Calculated properties

formula; symmetry; experiment; method; bulk elastic modulus [GPa]
Hf8C5; R-3m; -; SevenNet-0 (machine-learned potential); 182
NbAl5; P6322; -; DFT-r2SCAN; 116
TmFe2In; Fm-3m; -; DFT-PBEsol; 90
Sr2ZrTiO6; Fm-3m; -; DFT-PBEsol; 175
Ba2HfZrO6; P4/mmm; -; DFT-PBE; 153
NbMoSi4; Cmmm; -; PET-OMat-S (machine-learned potential); 185
TaTiIr2; P4/mmm; -; MACE-MPA-0 (machine-learned potential); 267
ordered In0.5Al1.5O3; R3; -; DFT-r2SCAN; 225
Fe3Au; Pm-3m; -; EAM (force field); 131
TiFe3; P4/mmm; -; PET-OMat-S (machine-learned potential); 147
ordered Ta0.5Nb0.5C; Fd-3m; -; SevenNet-0 (machine-learned potential); 306
Sc2InGaN4; Cmmm; -; SevenNet-0 (machine-learned potential); 204
Al4TeSeS2; R3m; -; SevenNet-0+D3(BJ) (machine-learned potential); 24
rock-salt SnSe; Fm-3m; SnSe (alpha-SnSe, GeS type, orthorhombic Pnma): bulk modulus = 31.1 GPa (synchrotron powder XRD in DAC); DFT-r2SCAN; 53
AgCu; P4/mmm; -; EAM (force field); 138
NiCuAl2; P4/mmm; -; DFT-r2SCAN; 156